{"formula": "ordered SnS1.25Se0.75", "sg": "No. 6", "xc": "r2SCAN+D3(BJ)-ATM+SOC", "volume [A^3/atom]": 24.5}
{"formula": "LiAgS", "sg": "No. 31", "xc": "r2SCAN", "volume [A^3/atom]": 17.8}
{"formula": "YHfNi4Ga2", "sg": "No. 187", "xc": "HISS+SOC", "volume [A^3/atom]": 15.0}
{"formula": "BaCaAu2P2", "sg": "No. 164", "xc": "r2SCAN-L", "volume [A^3/atom]": 23.2}
{"formula": "K2Li2TeSe", "sg": "No. 26", "xc": "PBEsol", "volume [A^3/atom]": 25.7}
{"formula": "LaScZn4", "sg": "No. 191", "xc": "r2SCAN+SOC", "volume [A^3/atom]": 20.1}
{"formula": "InGa3Al2Sb6", "sg": "No. 25", "xc": "r2SCAN", "volume [A^3/atom]": 30.1}
{"formula": "Mo5W", "sg": "No. 65", "xc": "HSE06", "volume [A^3/atom]": 15.5}
{"formula": "LaAgGa2Al", "sg": "No. 119", "xc": "PBEsol", "volume [A^3/atom]": 19.9}
{"formula": "ordered InAs0.8Sb0.2", "sg": "No. 160", "xc": "GFN1-xTB (tight binding)", "volume [A^3/atom]": 29.4}
{"formula": "ordered CaSe0.5Te0.5", "sg": "No. 187", "xc": "HSE06", "volume [A^3/atom]": 36.2}
{"formula": "HfSe2", "sg": "I-42d", "xc": "PBEsol", "volume [A^3/atom]": 31.1}
{"formula": "tetragonal BaPbO3", "sg": "No. 140", "case": "under biaxial strain of +2% in the (100) plane", "xc": "r2SCAN", "volume [A^3/atom]": 16.1, "measured": "unstrained BaPbO3 (C2/m): volume 15.47 Å³/atom (diffraction)"}
{"formula": "In2GaBAs4", "sg": "No. 25", "xc": "PBEsol", "volume [A^3/atom]": 22.7}
{"formula": "SbSeBr", "sg": "No. 156", "xc": "LDA", "volume [A^3/atom]": 28.1}
{"formula": "ordered Sn0.75Ge0.25O2", "sg": "No. 71", "xc": "r2SCAN0", "volume [A^3/atom]": 11.1}
{"formula": "GeO2", "sg": "No. 33", "xc": "PET-OMAD-S (machine-learned potential)", "volume [A^3/atom]": 15.6, "measured": "GeO2 (P42/mnm): volume 9.26 Å³/atom (diffraction)"}
{"formula": "HfTiNbIn", "sg": "No. 99", "xc": "MACE-MPA-0 (machine-learned potential)", "volume [A^3/atom]": 19.9}
{"formula": "Li2TeIBr5", "sg": "No. 8", "xc": "rVV10", "volume [A^3/atom]": 29.1}
{"formula": "MgCd3SeTe3", "sg": "No. 25", "case": "uniaxial strain ∥ [010]: +2%", "xc": "PET-MAD-S 1.6 (machine-learned potential)", "volume [A^3/atom]": 33.2}
{"formula": "Mg4Sn3GeAs8", "sg": "P1", "xc": "PBEsol", "volume [A^3/atom]": 26.8}
{"formula": "YNiAl2", "sg": "No. 123", "xc": "r2SCAN", "volume [A^3/atom]": 17.7}
{"formula": "NiPd2O4", "sg": "Cmmm", "xc": "r2SCAN", "volume [A^3/atom]": 11.6}
{"formula": "MgVGe", "sg": "P4/nmm", "case": "at 4 GPa", "xc": "HSE06", "volume [A^3/atom]": 15.9}